Calculated properties

Al<sub>2</sub>B<sub>2</sub>BaO<sub>7</sub> (space group R32) | HSE06 | calculated bandgap: 6.4 eV [measured: optical gap = 6.19 eV]
zinc-blende boron arsenide | r²SCAN | net magnetization: 0.0 Bohr magnetons per atom
Ag<sub>3</sub>Bi<sub>2</sub>Cs<sub>3</sub> (space group R-3m) | r2SCAN+rVV10 | volume per atom: 37 Å^3/atom
Mg2As2O7·2H2O (space group P21/c), interstitial N | r²SCAN (remark: with one O atom pushed out of its site, with the framework broken) | binding energy E<sub>b</sub> of one inserted N atom: -3.65 eV
TiSb2 (space group I4/mcm) | r²SCAN | bulk modulus K: 94 GPa [measured: bulk modulus = 91 GPa (CuAl2-type, resonant ultrasound spectroscopy)]
B8 magnesium telluride, start: r²SCAN | GW (G0W0 from r2SCAN) | calculated bandgap: 2.1 eV [measured: MgTe (phase not stated): band gap = 3.49 eV]
LaSbS3 (space group Pnma), (001) surface, slab: large | the study of adsorption in HSE06+D4 (starting from r2SCAN+rVV10's structures) | HSE06+D4 adsorption energy of hydrogen: 0.68 eV
GaPSr (space group Pnma) | r²SCAN | ΔE for the lowest-energy site swap of two unlike atoms: 2.93 eV
Er₃CuSnS₇ (space group P6₃, no. 173) | HSE06 (remark: 4f levels left out) | calculated min. direct gap: 2.50 eV | calculated band gap with SOC: 2.49 eV
CaP<sub>2</sub>Zn<sub>2</sub> (space group P-3m1) | NEVPT2 | ligand-field excitation energy to the ⁴T_1(F) state of cobalt(II): 0.807 eV | d–d excitation energy to the ⁴T_1(P) state of Co(II): 2.26 eV
La<sub>2</sub>O<sub>4</sub> (space group C2/m), N at an interstitial site | the study of a defect (r2SCAN, against HSE06's band edges) | E<sub>f</sub>(defect) at E<sub>F</sub> = (E<sub>V</sub> + E<sub>C</sub>)/2 for the most favorable chemical potentials: 1.62 eV | ΔE<sub>f</sub> of the interstitial (E<sub>F</sub> at mid-gap, μ of the pure element): 0.59 eV
(013)-oriented E-phase NiSiTi surface, no spin | r²SCAN | workfunction: 4.4 eV